First-principles data

CdSSe2TeZn3 (P1), under uniaxial strain of +1.6% in the [001] direction
functional: HSE06 hybrid DFT
calculated band gap: 2.0 eV

high-pressure clinoenstatite (MgO3Si) (C2/c), (001) plane strained biaxially by -2.25%, remaining dimensions unchanged
functional: SCAN0
calculated band gap: 8.0 eV
experiment: unstrained MgO3Si (enstatite, Pbca): band gap 8.8 eV (300 K, normal-incidence specular reflectance)

AuInSnZr (Pmmm)
functional: MS1
calculated band gap: 0.0 eV

GaKSe2 (I-42d)
functional: DD-RSH-CAM
calculated band gap: 3.4 eV

Al2As2InP (P3m1), under uniaxial strain of +1% in the [0001] direction
functional: DD-PBE0
calculated band gap: 1.4 eV

Hf5ZrO3 (P31m)
functional: HSE06 hybrid DFT
calculated band gap: 0.0 eV

AlGa3N4 (I-42m)
functional: HSE06 hybrid DFT
calculated band gap: 3.6 eV
experiment: Al0.25Ga0.75N (alloy, amorphous): optical gap 4.1 eV (film, from transmission cutoff near 300 nm, UV-visible transmission)

SrBrI (P4/nmm)
functional: HSE06 hybrid DFT
calculated band gap: 4.7 eV
experiment: SrBrI (Pnma): optical gap 5.7 eV (78 K)

Hf3O8Sn (I-42m)
functional: HSE06 hybrid DFT
remark: doubtful: two programs disagree under PBEsol
calculated band gap: 5.6 eV

AsB2Sb (R3m)
functional: DFT-LDA
calculated band gap: 0.6 eV

Al2GaInN2Sb2 (Pm)
functional: HSE06 hybrid DFT
calculated band gap: 0.0 eV

MgSSeZn (P63mc)
functional: DFT-LDA
calculated band gap: 1.9 eV

HfHgLaSb3 (P21/m)
functional: HSE06 hybrid DFT
calculated band gap: 0.0 eV

Ga5P4Sb (I-4m2)
functional: GW (G0W0 from r2SCAN)
calculated band gap: 1.6 eV

ZrPdP (P-62m)
functional: r2SCAN meta-GGA
calculated band gap: 0.0 eV

L12 Ir3Ti, -2% isotropic strain within the (111) plane
functional: r2SCAN meta-GGA
calculated band gap: 0.0 eV

VFe3 (Pm-3m), +1% uniaxial strain along [111]
functional: DFT-LDA
remark: doubtful
calculated band gap: 0.0 eV

Ni3Pt (R-3m), shear strain of +1.5% between the [1-100] and [0001] directions
functional: HSE06 hybrid DFT
calculated band gap: 0.0 eV

MgTe4V2 (C2/m)
functional: HSE06 hybrid DFT
remark: doubtful: the gap is so narrow that the bands may be crossed or inverted
calculated band gap: 0.1 eV

Br2Cl4CsInMg (C2)
functional: HSE06 hybrid DFT
calculated band gap: 4.7 eV

inverse perovskite InLa3O, 1 GPa
functional: HSE06 hybrid DFT
calculated band gap: 0.0 eV
experiment: InLa3O (perovskite, Pm-3m) at ambient pressure: band gap 0 eV (a metal, no gap)

Al3NiRu2 (P4/mmm)
functional: HSE12
calculated band gap: 0.0 eV

CdCsI6Sc (P312)
functional: GAM
calculated band gap: 2.1 eV

In4Al3P6Sb (Cm), +4.5% shear strain between [001] and [010]
functional: r2SCAN+rVV10
calculated band gap: 1.3 eV

L10 PdPt, with the lattice vectors of MnPd
functional: PBEsol+DMFT
calculated band gap: 0.0 eV

RbK3S2 (P-4m2)
functional: DFT-LDA
calculated band gap: 1.9 eV

LaMgNiSi2 (I-4m2)
functional: GGA-PBEsol
calculated band gap: 0.0 eV

CGeSi2 (Pmn21), under uniaxial strain of +2.4% in the [010] direction
functional: DFT-LDA
calculated band gap: 0.0 eV

Ag2ClI (P4/mmm)
functional: HSE06 hybrid DFT
calculated band gap: 1.5 eV

Al2As6BGa3 (P3m1), -0.8% isotropic strain within the (0001) plane
functional: HSE06 hybrid DFT
calculated band gap: 0.7 eV

LaTaPO (P4/nmm)
functional: r2SCAN-L
calculated band gap: 0.0 eV

F2HK (R-3m)
functional: DD-RSH-CAM
calculated band gap: 13.9 eV